monoclinic PdNi6 (C2/m) by r2SCAN => lattice constant a 8.298 Å, lattice constant b 2.545 Å, lattice constant c 7.495 Å, density 9.660 g/cm³, mean distance to the nearest neighbour 2.451 Å, β of the conventional cell 95.09 °
tetragonal FePd2Ni5 (I4/mmm), at 1.5 GPa by PBEsol => lattice constant a 3.635 Å, lattice constant c 13.96 Å, density 10.12 g/cm³, mean distance to the nearest neighbour 2.467 Å, shortest distance from Fe to its first shell of neighbours 2.432 Å, longest distance from Fe to its first shell of neighbours 2.570 Å
monoclinic ZrMo2Se4Te2 (Cm), +1.5% biaxial strain in the (010) plane by r2SCAN+rVV10 => lattice constant a 13.92 Å, lattice constant b 3.425 Å, lattice constant c 10.68 Å, density 6.484 g/cm³, mean distance to the nearest neighbour 2.607 Å, shortest distance from Se to its first shell of neighbours 2.522 Å
Ti6NiAs2 (P-62m) by PBEsol => lattice constant a 6.892 Å, lattice constant c 3.316 Å, density 6.035 g/cm³, mean distance to the nearest neighbour 2.537 Å
rhombohedral SnSi5C6 (R3), -2% uniaxial strain along [0001] by r2SCAN => lattice constant a 5.478 Å, lattice constant c 15.22 Å, density 4.171 g/cm³, mean distance to the nearest neighbour 1.892 Å, shortest distance from Si to its first shell of neighbours 1.854 Å, longest distance from Si to its first shell of neighbours 1.955 Å
trigonal AlSiSb (P3m1), +1.5% biaxial strain in the (11-20) plane by r2SCAN => lattice constant a 4.225 Å, lattice constant c 10.56 Å, density 3.640 g/cm³, mean distance to the nearest neighbour 2.564 Å, shortest distance from Si to its first shell of neighbours 2.493 Å, longest distance from Si to its first shell of neighbours 2.632 Å
triclinic C10H5Cl2NO2 (P-1), at 2 GPa by HSE06+D3 => lattice constant a 7.257 Å, lattice constant b 7.743 Å, lattice constant c 8.517 Å, density 1.939 g/cm³, mean distance to the nearest neighbour 1.237 Å, shortest distance from H to its first shell of neighbours 1.037 Å; vs experiment: C10H5Cl2NO2 (P-1): a = 7.5, b = 8.402, c = 8.732 Å (single crystal, 173 K, single-crystal X-ray diffraction, on the paper's own axes)
tetragonal Fe5Si7 (I4mm), -3% biaxial strain in the (001) plane by PBEsol => lattice constant a 7.147 Å, lattice constant c 5.664 Å, density 5.462 g/cm³, mean distance to the nearest neighbour 2.243 Å, shortest distance from Fe to its first shell of neighbours 2.171 Å, longest distance from Fe to its first shell of neighbours 2.472 Å
trigonal Mn2Pd3Ge (P-3m1), at 6 GPa by r2SCAN => lattice constant a 4.326 Å, lattice constant c 5.320 Å, density 9.665 g/cm³, mean distance to the nearest neighbour 2.648 Å, mean distance from the Pd site to its 8 nearest neighbours 2.653 Å
monoclinic AgZrPO5 (C2/c) by r2SCAN => lattice constant a 7.151 Å, lattice constant b 8.734 Å, lattice constant c 7.649 Å, density 4.837 g/cm³, mean distance to the nearest neighbour 1.741 Å, β of the conventional cell 117.0 °
B2 ScAg (Pm-3m) by r2SCAN => lattice constant a 3.418 Å, density 6.357 g/cm³, mean distance to the nearest neighbour 2.960 Å; vs experiment: a = 3.412 Å (CsCl type, 298 K)
trigonal LaLuO3 (lanthanum lutetium oxide) (P3m1), +1.6% biaxial strain in the (11-20) plane by r2SCAN => lattice constant a 3.797 Å, lattice constant c 6.044 Å, density 8.104 g/cm³, mean distance to the nearest neighbour 2.295 Å, shortest distance from Lu to its first shell of neighbours 2.178 Å, longest distance from Lu to its first shell of neighbours 2.208 Å
tetragonal CeFeSi (P4/nmm) by PBEsol => lattice constant a 3.992 Å, lattice constant c 6.568 Å, density 7.107 g/cm³, mean distance to the nearest neighbour 2.500 Å, shortest distance from Fe to its first shell of neighbours 2.317 Å, longest distance from Fe to its first shell of neighbours 2.317 Å; vs experiment: a = 4.062, c = 6.752 Å (tetragonal, X-ray diffraction)
triclinic CuWO4 (P-1), +1% uniaxial strain along [001] by r2SCAN => lattice constant a 4.687 Å, lattice constant b 4.887 Å, lattice constant c 5.935 Å, density 7.696 g/cm³, mean distance to the nearest neighbour 1.853 Å, shortest distance from Cu to its first shell of neighbours 1.912 Å; vs experiment: CuWO4 (triclinic cuproscheelite, P-1): a = 4.709, b = 5.845, c = 4.884 Å (powder x-ray diffraction, on the paper's own axes); unstrained CuWO4 (distorted wolframite, P-1): density 7.79 g/cm³ (single crystal, X-ray density, X-ray diffraction)
orthorhombic CuO (cupric oxide) (Cmce), started as Cmce by r2SCAN+rVV10 => lattice constant a 3.904 Å, lattice constant b 5.209 Å, lattice constant c 7.836 Å, density 6.631 g/cm³, mean distance to the nearest neighbour 1.962 Å, shortest distance from Cu to another atom 1.962 Å; vs experiment: CuO (tenorite, C2/c): density 6.509 g/cm³ (X-ray)
orthorhombic Y8C2BiPb3 (Amm2), -0.8% biaxial strain in the (001) plane by r2SCAN => lattice constant a 6.768 Å, lattice constant b 6.768 Å, lattice constant c 16.05 Å, density 7.074 g/cm³, mean distance to the nearest neighbour 2.661 Å, shortest distance from Bi to its first shell of neighbours 3.212 Å
tetragonal CaPt2GaSi (P4/nmm) by r2SCAN => lattice constant a 4.184 Å, lattice constant c 10.29 Å, density 9.736 g/cm³, mean distance to the nearest neighbour 2.582 Å
Pb2SiO4 (Pnma) by r2SCAN => lattice constant a 7.455 Å, lattice constant b 5.522 Å, lattice constant c 10.47 Å, density 7.807 g/cm³, mean distance to the nearest neighbour 1.823 Å; vs experiment: Pb2SiO4 (P2/m): density 7600 kg/m³
trigonal Zr2TiSn2Se10 (P3m1) by r2SCAN+rVV10 => lattice constant a 3.766 Å, lattice constant c 30.91 Å, density 5.500 g/cm³, mean distance to the nearest neighbour 2.675 Å
Fe3CoPt2 (P2/m), -1.2% biaxial strain in the (010) plane by PBEsol => lattice constant a 4.342 Å, lattice constant b 2.741 Å, lattice constant c 6.321 Å, density 13.71 g/cm³, mean distance to the nearest neighbour 2.457 Å, shortest distance from Pt to its first shell of neighbours 2.575 Å
monoclinic C4S6 (P2_1/c) by rVV10 => lattice constant a 5.754 Å, lattice constant b 6.689 Å, lattice constant c 10.43 Å, density 2.091 g/cm³, mean distance to the nearest neighbour 1.637 Å, β of the conventional cell 108.0 °; vs experiment: a = 5.805 Å (293 K, X-ray diffraction, on the paper's own axes)
triclinic ZnCuMo2O8 (P-1), at 4 GPa by r2SCAN => lattice constant a 4.726 Å, lattice constant b 5.702 Å, lattice constant c 6.181 Å, density 5.701 g/cm³, mean distance to the nearest neighbour 1.823 Å, shortest distance from O to its first shell of neighbours 1.750 Å
monoclinic ordered Ta0.5Nb0.5I3Br (C2), +1.5% uniaxial strain along [010] by HSE06+D3 => lattice constant a 13.38 Å, lattice constant b 7.635 Å, lattice constant c 9.442 Å, density 5.445 g/cm³, mean distance to the nearest neighbour 2.674 Å, shortest distance from I to its first shell of neighbours 2.676 Å
trigonal Ir3Si2 (P-3m1), +2% biaxial strain in the (0001) plane by r2SCAN => lattice constant a 4.065 Å, lattice constant c 5.027 Å, density 14.61 g/cm³, mean distance to the nearest neighbour 2.432 Å, shortest distance from Si to its first shell of neighbours 2.403 Å, longest distance from Si to its first shell of neighbours 2.624 Å; vs experiment: unstrained Ir3Si2 (hexagonal, P63/mmc): density 15.22 g/cm³
triclinic ordered Mg1.5Zn0.5GaPN4 (P1) by HSE06 => lattice constant a 5.080 Å, lattice constant b 5.597 Å, lattice constant c 6.115 Å, density 4.314 g/cm³, mean distance to the nearest neighbour 1.777 Å
monoclinic IrRh5Al8 (P2/m), +0.75% biaxial strain in the (001) plane by r2SCAN => lattice constant a 7.203 Å, lattice constant b 4.223 Å, lattice constant c 7.239 Å, density 7.414 g/cm³, mean distance to the nearest neighbour 2.516 Å, shortest distance from Al to its first shell of neighbours 2.497 Å
orthorhombic AgTiSnS4 (Imma) by r2SCAN => lattice constant a 7.261 Å, lattice constant b 7.644 Å, lattice constant c 10.76 Å, density 4.480 g/cm³, mean distance to the nearest neighbour 2.483 Å, shortest distance from Ag to its first shell of neighbours 2.488 Å
orthorhombic TiCr2NbO8 (C222), at 6 GPa by r2SCAN => lattice constant a 5.349 Å, lattice constant b 9.331 Å, lattice constant c 5.341 Å, density 4.644 g/cm³, mean distance to the nearest neighbour 1.912 Å, shortest distance from O to its first shell of neighbours 1.885 Å
monoclinic C2H12B2N2 (P2_1/c) by HSE06+D3 => lattice constant a 4.483 Å, lattice constant b 6.693 Å, lattice constant c 9.674 Å, density 1.097 g/cm³, mean distance to the nearest neighbour 1.111 Å, β of the conventional cell 116.6 °; vs experiment: a = 4.576, b = 6.811 Å (single crystal, 100 K, single-crystal diffraction, on the paper's own axes)
yavapaiite-type SrGeP2O8 (C2/m) by r2SCAN => lattice constant a 7.852 Å, lattice constant b 5.088 Å, lattice constant c 7.353 Å, density 3.970 g/cm³, mean distance to the nearest neighbour 1.642 Å, β of the conventional cell 94.32 °
orthorhombic PbGe2Si5 (Pmm2), at 6 GPa by r2SCAN => lattice constant a 3.909 Å, lattice constant b 3.907 Å, lattice constant c 11.16 Å, density 4.803 g/cm³, mean distance to the nearest neighbour 2.373 Å, shortest distance from Ge to its first shell of neighbours 2.357 Å
hexagonal Mn4ZnGaN2 (P-6m2) by r2SCAN => lattice constant a 2.851 Å, lattice constant c 12.89 Å, density 7.008 g/cm³, mean distance to the nearest neighbour 2.154 Å